Simulation summary

rhombohedral MoO6V3 (R3, rhombohedral) was studied in DFT (r2SCAN), where its shear modulus equals 88 GPa and its Young's modulus equals 232 GPa.

tetragonal As7In8MoS32 (I-4, tetragonal) was studied in r2SCAN+rVV10, where its volume equals 25.4 Å³ per atom.

A H_i center in monoclinic BiInTe3 (P21/m, monoclinic) was studied in the study of a defect (r2SCAN+rVV10, against HSE06's band edges), where its defect's formation energy in mid-gap, under the growth that favours it equals 1.15 eV.

Within DFT (r2SCAN), monoclinic BaO13S4 (C2/c, monoclinic) is found to have a net moment of 0.00 μB per atom.

Within r2SCAN, against HSE06's band edges, a B_i center in cubic magnesium oxide (MgO) (Fm-3m, cubic) is found to have a defect's donor level, below the conduction-band bottom of 2.07 eV, a defect's acceptor level, above the valence-band top of 5.28 eV and a defect's deepest level, from the nearer band edge of 2.07 eV.

Zr2NbC3 (Pnma) was studied in DFT (r2SCAN), where its energy of formation equals -0.89 eV per atom.

Within DFT (r2SCAN), orthorhombic DyRhSi (Pnma, orthorhombic) is found to have an energy of the cheapest swap of two unlike atoms of 1.99 eV.

triclinic AlGe7O32Sr16 (P1, triclinic) was studied in r2SCANh (remark: the magnetic order is undecided), where its largest atomic moment equals 0.59 μB and its magnetisation equals 0.01 T.

Within r2SCAN+rVV10, monoclinic CaNiRa (P21/m, monoclinic) (remark: the magnetic order is undecided) is found to have a net moment of 0.04 μB per atom.

Within r2SCAN+rVV10, Ba2Si (Pnma) is found to have an energy of formation of -0.47 eV per atom. Experiment gives Ba2Si (Pnma) a formation enthalpy of -107 kJ/mol (powder, Knudsen effusion vapour pressures).

NaAsS2 (P21/c) was studied in DFT (r2SCAN), where its energy of formation equals -0.72 eV per atom.

orthorhombic PS4Sc5 (Immm, orthorhombic) was studied in DFT (r2SCAN), where its density equals 3.56 g/cm³, its energy above competing phases equals 9 meV/atom, its cohesive energy equals 5.59 eV/atom and its states at Fermi level equals 0.47 per eV per atom.